NiSbSe4 in P2/m, monoclinic was studied in revPBE, where its volume per atom equals 23.2 Å³ per atom.

Fe4Ir2NiPt in C2/m, monoclinic was studied in DFT (PBE), where its volume per atom equals 13.0 Å³ per atom.

B2 AlRu was studied in RPBE, where its volume per atom equals 13.8 Å³ per atom. As measured, it has a volume of 13.39 Å³/atom (diffraction).

Ga8Te2Se3S3 in Cm was studied in PET-OMat-S+D3(BJ) (machine-learned potential), where its volume per atom equals 24.8 Å³ per atom.

Within PET-OMAD-S (machine-learned potential), Ga7AlAs8 in Cm is found to have a volume per atom of 22.7 Å³ per atom.

Within CHGNet 0.3.0 (machine-learned potential), CoMnO8W2 in P2, monoclinic ([001] axis strained uniaxially by -1.5%) is found to have a volume per atom of 11.8 Å³ per atom.

Within SevenNet-0 (machine-learned potential), C6Hf2Ta3W in Cm, monoclinic ((001)-plane biaxial strain: +2%) is found to have a volume per atom of 11.7 Å³ per atom.

niobium metal in Im-3m, cubic was studied in DFT (PBE), where its volume per atom equals 18.1 Å³ per atom. As measured, Nb (Im-3m) has a volume of 17.98 Å³/atom (diffraction).

Within DFT (LDA), BeBi3PS4 in P-43m, cubic is found to have a volume per atom of 23.4 Å³ per atom.

Al4AsN3 in P-43m, cubic was studied in DFT (r2SCAN), where its volume per atom equals 13.0 Å³ per atom.

Within DFT (PBEsol), GaInPSb in R3m, rhombohedral is found to have a volume per atom of 26.9 Å³ per atom.

PdPtTe4 in C2/m, monoclinic was studied in PET-MAD-S 1.6 (machine-learned potential), where its volume per atom equals 25.9 Å³ per atom.